First-principles data

formula, space group, case, functional, remark, result, observed
Sc2BiTe, R3m, "neutral C interstitial (C_i), cell size N_atoms = 28", GGA-PBEsol, -, DOS within ~0.4 eV of EF 0.530 states/eV per atom, -
Ca2PdH4, I4/mmm, -, rev-vdW-DF2, doubtful: it includes the strain energy of another functional's geometry, E_form -0.60 eV atom⁻¹, -
ordered Sn0.5Ge0.4Si0.1, Cm, "neutral missing Sn atom (v_Sn) (site 5 of 5), cell size N_atoms = 30", r²SCAN, -, DOS within ~0.4 eV of EF 0.256 states/eV per atom, -
Ag2GeS3, Cm, -, HSE, -, calculated maximum gap around the Fermi energy 1.704 eV; calculated HOMO-LUMO gap 1.704 eV, Ag2GeS3 (Cmc21): band gap = 1.98 eV (optical absorption edge)
Fr6H2Br3F, Cm, -, GGA-PBEsol, -, E_form -1.34 eV atom⁻¹, -
Cs2MnSnTe4, P-1, "substitutional Bi impurity at the Mn site (Bi_Mn), 1 in every 4 substituted", DFT-LDA, "doubtful: the moment doesn't fit the electron count, so bands are partly filled on this k-mesh", net μ_spin per cell 14.17 μB; largest atomic spin magnetic moment 4.647 μB, -
Ba2Sr2Ir2O9, P-3m1, -, v2-sregTM, -, magnetic moment per atom 0.27 Bohr magnetons per atom, -
Ca2SCl2, P-3m1, -, GAM, -, hole effective mass mh* harmonically averaged over directions 1.127 mₑ, -
Y8CSe3S4, R-3m, "neutral missing S atom (v_S) (site 2 of 2), cell size N_atoms = 32", r²SCAN, -, mean outward displacement of first-shell atoms from the defect site -0.007 Å; largest host-atom relaxation distance 0.044 Å, -
KBr2(010) surface, C2/m, 7.4-Å-thick slab, HSE, -, calculated minimum direct band gap 3.205 eV, -
Zr2Nb2C3, C2/m, -, HSE, -, E_form -0.89 eV atom⁻¹, -
AlPS4, C2/m, -, r2SCAN+D3(BJ), -, calculated Eg 2.32 eV, -
Ta4Nb3V, P4/mmm, "neutral Nb-on-V antisite, 32-atom cell", r2SCAN+D3(BJ), -, DOS within ~0.4 eV of EF 1.335 states/eV per atom, -
Sc4Ni2GaGe4(110) surface, C2/m, 3.8-Å-thick slab, GGA-PBEsol, -, DOS within ~0.2 eV of EF 0.851 states/eV per atom, -
MgZn2N2, P-3m1, -, HSE, -, calculated minimum direct band gap 1.473 eV, -
LaIn3Bi2, C2/c, -, GGA-PBEsol, -, cell volume per atom 28.0 Å3/atom, -
barytocalcite BaCaC2O6(010) surface, -, 7.8-Å-thick slab, r2SCAN+D3(BJ)-ATM, -, calculated minimum direct band gap 4.606 eV, -
La2Ru2GeSi, P4mm, "neutral Ge-on-Si antisite, 24-atom cell", MVS, -, DOS within ~0.4 eV of EF 0.676 states/eV per atom, -
Sc3Cu2Zn3, P-62m, "Hg substituting for Zn, 1 in 9", GGA-PBEsol, -, DOS within ~0.4 eV of EF 0.793 states/eV per atom, -
CrPdAs, Pnma, -, MACE-MPA-0 (machine-learned potential), without LO-TO splitting, highest Γ-point phonon frequency 239 1/cm, -
Sc6Mn3AlGa2C3, C2/m, -, r²SCAN, -, cell volume per atom 15.2 Å3/atom, -
CaO3(100) surface, Aea2, 11.3-Å-thick slab, r²SCAN, -, electron affinity (EA) 2.21 eV, -
InAl5As5Sb, Pm, "neutral Sb self-interstitial (Sb_i), 24-atom supercell, elemental reference states", r²SCAN, -, formation energy 3.82 eV, -
Au4InBiSb2, I4/mmm, "Pb substituting for Bi, 1 in 4", GGA-PBEsol, -, substitutional energy 0.01 eV, -
TaMo5(10-10) surface, P-3m1, 15.5-Å-thick slab, r2SCAN+D3(BJ)-ATM+SOC, doubtful: it includes the strain energy of another functional's geometry, E_surf 3.52 J/m^2, -
WMo3Se7Te, P3m1, "substitutional Bi impurity at the W site (Bi_W), 1 in every 4 substituted", HSE06+D3(BJ), -, largest atomic spin magnetic moment 0.243 μB, -
chalcopyrite CuBSe2, I-42d, "substitutional I impurity at the Se site (I_Se), 1 in every 16 substituted", rMS-RPBEl, -, net μ_spin per cell 1 μB; largest atomic spin magnetic moment 0.191 μB, -
K3CuC4N4, R3c, "neutral Li interstitial (Li_i), 24-atom supercell, elemental reference states", DFT-LDA, doubtful: it includes the strain energy of another functional's geometry, formation energy 0.54 eV, -
PtGaSi, F-43m, "neutral Si-on-Ga antisite defect (Si_Ga), cell size N_atoms = 48", HSE, doubtful, DOS within ~0.4 eV of EF 0.325 states/eV per atom, -
TiNb12Al3, Pmmm, "neutral Al-on-Nb antisite defect (Al_Nb) (site 4 of 5), cell size N_atoms = 32", HSE, -, DOS within ~0.4 eV of EF 0.791 states/eV per atom, -
Y7LuC3N, R3m, -, r²SCAN, -, DOS within ~0.4 eV of EF 0.669 states/eV per atom; Y8C3N–Lu8C3N mixing energy (R-3m endmembers as reference) 0.251 meV/atom, -
Np2Rh2In, P4/mbm, "(100) surface, 3.7 Å film", HSE, -, calculated Eg 0.00 eV, -